{"compound": "willemite-II Si₃N₄", "system": "-1.2% biaxial strain parallel to (111)", "experiment": "Si3N4 (amorphous): electron mass 0.5 m_e (film, approximate value)", "method": "GFN1-xTB (tight binding)", "me* [m_e]": 0.75}
{"compound": "SnCd₂GeO₆", "space_group": "R3", "system": "+0.5% biaxial strain parallel to (0001)", "method": "DFT-PBE", "hole eff. mass (directional harmonic avg.) [m_e]": 2.135, "E(ε) − E(0) [meV/atom]": 0.536, "average in-plane normal stress (+ tensile, − compressive) [GPa]": 1.648}
{"compound": "triclinic Al₁₁Mn₄", "system": "+2.4% biaxial strain parallel to (100)", "method": "DFT-PBE", "longest Al–X distance (X = first-shell neighbor) [Å]": 3.021, "relative change in the (100) interplanar spacing [%]": -1.294}
{"compound": "VTiNb₂O₈", "space_group": "Cm", "method": "DFT (r2SCAN)", "D(E) averaged from about 0.4 eV below to about 0.4 eV above EF [states/eV per atom]": 0.219, "spin polarization near the Fermi level [%]": 46.93, "maximum spin magnetic moment on a single atom [Bohr magnetons]": 1.494}
{"compound": "ReW₂O₉", "space_group": "Cmmm", "method": "DFT-PBE", "a-axis lattice constant [Å]": 5.406, "unit-cell edge length b [Å]": 16.21, "unit-cell edge length c [Å]": 3.820, "ρ [g/cc]": 6.923, "average nearest-neighbour interatomic distance [Å]": 1.901, "distance from rhenium to the closest atom in its first coordination shell [Å]": 1.889}
{"compound": "NaCl-type LiBr", "experiment": "volume 20.81 Å³/atom (diffraction)", "method": "PET-MAD-S 1.6 (machine-learned potential)", "volume per atom [Å^3/atom]": 20.5}
{"compound": "PtAg", "space_group": "P6̄m2", "method": "PET-OMat-S (machine-learned potential)", "heat of formation [eV atom⁻¹]": -0.05}
{"compound": "AgCuCs₆O₂", "space_group": "P6̄m2", "system": "-0.5% biaxial strain parallel to (0001)", "method": "DFT-PBEsol", "volume per atom [Å^3/atom]": 37.6}
{"compound": "ZnMn₂Te₃", "space_group": "P3̄m1", "method": "DFT (r2SCAN)", "D(E) averaged from about 0.2 eV below to about 0.2 eV above EF [states/eV per atom]": 0.438, "spin polarization near the Fermi level [%]": 13.83, "maximum spin magnetic moment on a single atom [Bohr magnetons]": 4.180}
{"compound": "Al₃AuLa", "space_group": "I4mm", "system": "pressure: 6 GPa", "method": "MACE-MPA-0 (machine-learned potential)", "min. optical phonon freq. at Γ (imag. as negative) [cm^-1]": 78.54}
{"compound": "Cd2STe", "space_group": "Cm", "system": "+1% biaxial strain in the (010) plane", "method": "DFT-PBEsol", "volume per atom [Å^3/atom]": 29.5}
{"compound": "ZnSe", "experiment": "bulk modulus 62.4 GPa (zincblende)", "method": "DFT (LDA)", "bulk elastic modulus [GPa]": 71}